Calculations on the (30-31) face of WRh$_3$ (No. 194) with DFT-r2SCAN yield a WF of 4.90 eV. With the study of adsorption in BEEF-vdW (on RPBE's structures), we obtain for the (102) surface of CuAgAu2 (P4/mmm) a BEEF-vdW ensemble uncertainty in the O adsorption energy of 0.22 eV, a BEEF-vdW uncertainty in the adsorption energy of OH of 0.23 eV and a σ$_{BEEF}$-vdW(ΔE$_{ads}$(O) − ΔE$_{ads}$(OH)) of 0.18 eV. Calculations on Hf$_2$ZrAl (No. 139) with DFT-r2SCAN yield an average formation energy E$_f$ for a vacancy set of 2.28 eV. Calculations on AlNb$_7$V$_7$AsO$_{32}$ (No. 1) with r2SCAN+U yield a bulk elastic modulus of 227 GPa. With r2SCAN+rVV10, we obtain for MoCoB (No. 62) a shear modulus of 199 GPa and a Young modulus of 499 GPa. With r2SCAN+rVV10, we obtain for HgSnAs$_2$ (No. 115) a mass per unit volume of 6.94 g cm⁻³, a signed distance to the hull of all other phases (positive above) of 40 meV/atom, an energy of cohesion of 2.60 eV atom⁻¹ and a D(E$_F$) of 0.05 per eV per atom. Calculations on ScInSe2 (R3m) with DFT-HSE06 yield a computed smallest direct gap of 1.75 eV and a computed E$_{gap}$ with SO coupling of 0.36 eV. With DFT-r2SCAN, we obtain for K$_2$MoO$_4$ (No. 12) a bulk elastic modulus of 33 GPa. Calculations on the (11-2) face of SrCaYBiO$_6$ (No. 2) with DFT-r2SCAN yield a surface energy γ of 1.23 J/m^2. With DFT-r2SCAN, we obtain for Hf$_{10}$RuSb$_5$ (No. 97) a shear modulus of 61 GPa and a Young modulus of 159 GPa. With DFT-HSE06, we obtain for ordered Ge$_{0.25}$Si$_{0.75}$ (No. 164) a computed VBM–CBM gap of 0.73 eV. Calculations on Sr$_6$CrTi$_5$IrV$_{11}$O$_{48}$ (No. 1) with DFT-r2SCAN yield a net spin moment of 0.00 Bohr magnetons per atom. Calculations on the (110) face of TlSe-type TlInS$_2$ with r2SCAN+rVV10 (remark: may be polar) yield a surface energy γ of 0.81 J/m^2. With DFT-HSE06, we obtain for Ag$_2$HgSiO$_4$ (No. 42) a HSE06 conduction-band complexity factor of 1, a minimum eigenvalue of the electron effective mass tensor at the HSE06 level of 0.29 mₑ, a largest principal electron effective mass (HSE06) of 0.39 mₑ, an assured n-type complexity factor calculated with the HSE06 hybrid functional of 1, an assured DOS mass m$_d$* for electrons from HSE06 of 0.33 mₑ and a minimum vertical separation between the two lowest conduction bands near the CBM (HSE06, up to 5 eV) of 4.92 eV. Calculations on Cu$_3$Pa$_7$O$_{19}$ (No. 176) with DFT-HSE06 yield a computed smallest direct gap of 3.19 eV and a computed E$_{gap}$ with SO coupling of 3.00 eV. With r2SCAN+rVV10, we obtain for GaBS$_2$ (No. 186) a ΔH$_f$ of -0.40 eV atom⁻¹. Calculations on Cs$_6$Cu$_3$MnTa$_2$Se$_4$S$_8$ (No. 70) with DFT-r2SCAN yield an average volume per atom of 31.8 Å³ per atom. Calculations on Li$_3$AlP$_2$ (No. 64) with a fit to the RPA's screening (on r2SCAN's bands) yield an inverse screening length μ of 1.17 Å⁻¹. With DFT-r2SCAN, we obtain for HgIn$_4$Ge$_4$Si$_5$As$_6$ (No. 9) an E$_b$ (hydrogenic donor) of 2.0 meV, an effective donor Bohr radius a$_D$ of 206.5 Å and a total (electronic + ionic) dielectric constant ε$_0$ for screening of a point charge of 17.6. Calculations on Hf$_8$Ti$_8$C$_7$N$_8$ (No. 166) with DFT-PBEsol yield a computed VBM–CBM gap of 0.00 eV. Calculations on HgPtO$_2$ (No. 194) with r2SCAN+rVV10 yield a mass per unit volume of 11.22 g cm⁻³, a signed distance to the hull of all other phases (positive above) of 146 meV/atom, an energy of cohesion of 3.56 eV atom⁻¹ and a D(E$_F$) of 0.31 per eV per atom. Calculations on the (100) face of Ru$_3$OsGeSi$_3$ (No. 4) with RPBE yield a RPBE-calculated carbon adsorption energy ΔE_C* of 2.49 eV. Calculations on La$_2$Zn$_4$ThO$_4$S$_5$ (No. 119) with DFT-r2SCAN yield a net spin moment of 0.00 Bohr magnetons per atom. Calculations on ZnTa$_2$O$_6$ (No. 146) with DFT-r2SCAN yield a shear modulus of 73.8 GPa and a Young modulus of 191 GPa. Calculations on the (113) face of Ta$_4$Re$_3$Pd (No. 123) with DFT-r2SCAN yield a surface energy γ of 2.96 J/m^2. With DFT-r2SCAN, we obtain for SrCuN (Pnma) an average volume per atom of 17.7 Å³ per atom. Experimentally, SrCuN (Pnma) has a volume of 17.92 Å³/atom (diffraction). With DFT-HSE06, we obtain for Ga2CrS4 (I-4) a computed smallest direct gap of 2.44 eV and a computed E$_{gap}$ with SO coupling of 2.39 eV. With DFT-r2SCAN, we obtain for Sc$_2$Ta$_3$C$_5$ (No. 12) an average volume per atom of 11.5 Å³ per atom. Calculations on Ge$_3$As$_4$O$_{12}$ (No. 220) with DFT-r2SCAN yield a mass per unit volume of 4.07 g cm⁻³ and an energy of cohesion of 4.50 eV atom⁻¹. Calculations on the (102) face of Ag$_2$S (No. 19) with DFT-r2SCAN yield a surface energy γ of 0.40 J/m^2. Calculations on Ti$_{10}$C$_9$Sb$_2$ (No. 164) with DFT-r2SCAN yield a ΔH$_f$ of -0.90 eV atom⁻¹. With r2SCAN+rVV10, for its lowest face, we obtain for LiTi$_3$Cu$_2$ (No. 129) a γ$_s$ of 0.70 J/m^2 and a WF of 3.52 eV.